In experiments on LiAlO2 (P41212), the formation enthalpy is -1190 kJ/mol (298 K, Kubaschewski's thermochemical tables). With r²SCAN, we obtain for LiAlO2 (space group Pna21) a heat of formation of -3.0 eV per atom. With r²SCAN, we obtain for La2Ru12P7 (space group P-6) a heat of formation of -0.8 eV per atom. With HSE, we obtain for KCu2VS4 (space group Ama2) a heat of formation of -0.9 eV per atom. With r²SCAN, we obtain for Ru3Ge (space group P4/mmm) a heat of formation of 0.0 eV per atom. With HSE, we obtain for Rb2CaP2O6 (space group R-3m) a heat of formation of -2.5 eV per atom. With r²SCAN, we obtain for Ca3Ga2Sn3O12 (space group I4_1/acd) a heat of formation of -2.4 eV per atom. Calculations on rhombohedral Bi (space group R-3m) with r2SCAN+rVV10 yield a heat of formation of 0.0 eV per atom. With r²SCAN, we obtain for Ni3Pt4 (space group I4/mmm) a heat of formation of -0.1 eV per atom. With r²SCAN, we obtain for Hf2ZrP (space group Cmcm) a heat of formation of -0.9 eV per atom. Calculations on AgHg2AlSe4 (space group I-4) with r2SCAN+rVV10 yield a heat of formation of -0.5 eV per atom. Calculations on Mg24InAl15N32 (space group P1) with r2SCANh yield a heat of formation of -1.1 eV per atom. With r2SCAN0, we obtain for NaCa26O27 (space group Fm-3m) a heat of formation of -3.1 eV per atom. With r²SCAN, we obtain for Nb4C2P (space group Cmcm) a heat of formation of -0.8 eV per atom. With r2SCAN+rVV10, we obtain for CuHg24Cd7Se32 (space group Cm) a heat of formation of -0.3 eV per atom. Calculations on Hg3Cd8OsSe12 (space group P1) with r2SCAN+rVV10 yield a heat of formation of -0.4 eV per atom. With r²SCAN, we obtain for MgHfO3 (space group R3c) a heat of formation of -3.5 eV per atom. Calculations on Cu2In2Te3S (space group C2) with HSE06+D3 yield a heat of formation of -0.4 eV per atom. Calculations on V72Ge23AsN24 (space group Fmm2) with r²SCAN yield a heat of formation of -0.8 eV per atom. Calculations on dry ice (CO2) with r2SCAN+rVV10 yield a heat of formation of -1.4 eV per atom. With r2SCAN+D3, we obtain for Nb3Te2 (space group I4/mmm) a heat of formation of -0.4 eV per atom. With HSEsol, we obtain for BiGeTe3 (space group P-31m) a heat of formation of -0.2 eV per atom. Calculations on Mg7CdAl8O8N8 (space group P1) with HSE yield a heat of formation of -2.0 eV per atom. With vdW-DF3-opt2, we obtain for Ge3TeS2 (space group P3m1) a heat of formation of -0.2 eV per atom. Calculations on ZrAuIn (space group F-43m) with r²SCAN yield a heat of formation of -0.6 eV per atom. Calculations on SrLaCuSe3 (space group Pnma) with r²SCAN yield a heat of formation of -1.8 eV per atom. Calculations on AgGe3S8F48 (space group C2/m) with r2SCAN+rVV10 yield a heat of formation of -2.0 eV per atom. With r²SCAN, we obtain for FeCoB (space group Fmmm) a heat of formation of -0.2 eV per atom. Calculations on Ti7MoCo16Ge8 (space group Fm-3m) with r²SCAN yield a heat of formation of -0.4 eV per atom. With r2SCAN+rVV10, we obtain for Y2GaSn (space group Amm2) a heat of formation of -0.8 eV per atom. With r²SCAN, we obtain for Hf3Ru3SiAs2 (space group P-62m) a heat of formation of -1.0 eV per atom. Calculations on Ba3CdGa (space group Cmcm) with r2SCAN+rVV10 yield a heat of formation of -0.3 eV per atom. With r²SCAN, we obtain for Hf5ZrC4 (space group C2/m) a heat of formation of -0.9 eV per atom.